Calculated properties

DFT (r2SCAN) predicts that Ru3Rh4P4 [P-6m2] (remark: the magnetic order is undecided) has a maximum on-site magnetic moment of 0.42 Bohr magnetons, a volume magnetization μ0M of 0.00 T, an absolute value of the spin polarization at EF of 0.0 % and a magnetic energy difference ΔE = E_other − EFM (lowest-energy other order) of -1 meV per magnetic atom.
Experimentally, ZnF2 (P42/mnm) has a band gap of 7.0 eV. DD-r²SCANH with spin-orbit coupling predicts that rutile ZnF2 [#136] has a calculated energy band gap of 9.44 eV.
hybrid DFT (HSE06) gives InAlSiS4 [#23] a calculated min. direct gap of 3.29 eV.
Experimentally, LaAlO3 (R-3c) has a band gap of 5.6 eV (single crystal, optical measurement). hybrid DFT (HSE06) gives rhombohedral LaAlO3 [#167] a calculated energy band gap of 5.31 eV.
DFT (r2SCAN) predicts that SrSn4As5 [#166] has a theoretical density of 6.24 g/cc, an atomization energy per atom of 3.22 eV/atom and a density of states at the Fermi level of 0.26 per eV per atom.
DFT (r2SCAN) gives Sn3SeS2 [Pnma] a theoretical density of 5.21 g/cc, a signed distance to the hull of all other phases (positive above) of 3 meV atom⁻¹ and an atomization energy per atom of 3.51 eV/atom.
DFT (r2SCAN) gives Li2Pd3Cu2 [#164] an electrical resistivity due to phonon scattering at 300 K along the least resistive direction of 3.05 uOhm cm, a ratio of the largest to the smallest principal resistivity of 5.26, a phonon contribution to the resistivity at 77 K (Ziman formula, r2SCAN meta-GGA) of 0.64 uOhm cm, a temperature coefficient of resistivity (TCR) due to electron-phonon scattering at 300 K, calculated with r2SCAN of 0.367 % per K, a Drude mean free time of electrons at 300 K from the r2SCAN functional of 30.2 fs and an unscreened plasma frequency ωp from the r²SCAN functional of 6.23 eV.
the Bethe-Salpeter equation (on r²SCAN's bands) gives Rb2ZrS2F2 [#12] a S1 exciton binding energy (BSE) of 0.884 eV, an E(first bright exciton) − E(S1) of 0.000 meV, an energy of the first non-dark singlet exciton relative to the lowest singlet of 0.000 meV, a total oscillator strength f_tot of the first bright exciton of 1.62 per nm³, a f_osc (first bright exciton, optimal polarization) of 4.9 per nm³ and a singlet–triplet exchange splitting of the lowest exciton of 134.7 meV.
In experiments on As2O3 (senarmontite type, Fd-3m), the static permittivity is 3.3. HSE06+D3 predicts that claudetite II (As2O3) [P21/c] has a static dielectric constant ε0 of 7.0.
DFT (r2SCAN) gives LaZn2Sn2 [#139] a formation energy per atom of -0.43 eV/atom.
Measurements on PdTa2S6 (C2/m) find a volume of 19.25 Å³/atom (diffraction). r²SCAN+rVV10 predicts that PdTa2S6 [#12] has a volume of 19.5 Å3/atom.
DFT (r2SCAN) predicts that AgZn2InTe4 [#121] has an optical permittivity ε_opt of 8.71.